First-principles data

Ni10Mn (space group C2/m, #12), +1.2% strain applied along the [010] axis / PBEsol+DMFT / largest lasting moment of a d shell in the paramagnet: 3.382 μB / largest instantaneous moment of a d shell: 3.580 μB
Pd7Ge4 (space group Imm2, #44) / DFT (PBEsol) / formation energy: -0.50 eV per atom
Al3BAs4 (space group Cm, #8) / DFT (PBEsol) / transverse speed of sound in a polycrystal: 3.452 km/s / elastic Debye temperature: 417.6 K
InFe6Sb (space group P4/mmm, #123), +1.2% (001) biaxial strain / DFT (PBEsol) / volume: 13.2 Å³ per atom
BeCaPH (space group P3m1, #156) / r2SCAN meta-GGA / mean electron effective mass: 0.54 electron masses
cubic TiSrO3 (space group Pm-3m, #221), +1.2% (111) biaxial strain / GW (G0W0 from r²SCAN) / computed smallest direct gap: 3.686 eV [expt.: unstrained TiSrO3 (cubic perovskite, Pm-3m): smallest direct gap 3.75 eV]
Ag3PSe4 (space group P-43m, #215) / DFT (PBEsol) (remark: without LO-TO splitting) / highest zone-center phonon frequency: 347 cm⁻¹
CuAgPb2S2F2 (space group P-4m2, #115) / LAK / hole mass (harmonic mean over directions): 1.221 m_e
Pt2SnSe6 (space group C2/m, #12), +1% strain applied along the [010] axis / rev-vdW-DF2 (remark: doubtful: the gap is so narrow that the bands may be inverted) / mean electron effective mass: 0.38 electron masses
SrHgS2O8 (space group R-3) / r²SCAN+rVV10 / mean electron effective mass: 0.88 electron masses
ZnS (space group P6_3mc, #186), +1.2% strain applied along the [11-20] axis / r2SCAN meta-GGA / computed band gap: 2.67 eV [expt.: unstrained ZnS (F-43m): band gap 3.7 eV (295 K, optical transmission)]
Pt6V2B (space group Fm-3m, #225) / OFR2 / net magnetic moment: 0.55 μB per atom
CdGeAs2 (space group P-4m2, #115) / DFT (PBEsol) / formation energy: 0.01 eV per atom [expt.: CdGeAs2 (I-42d): formation enthalpy -64.8 kJ/mol]
ordered Sc2Si0.5Ge0.5Te (space group P2/m, #10) / AM05 / computed band gap: 0.00 eV
ordered Mg0.6Hg0.4S0.2Te0.8 (space group R3m, #160), +3% strain applied along the [1-100] axis / WC / energy relative to the unstrained cell: 3.462 meV/atom / uniaxial stress, positive in tension: 1.171 GPa
ScCd2CuTe4 (space group Aem2, #39) / r2SCAN meta-GGA / mean electron effective mass: 0.39 electron masses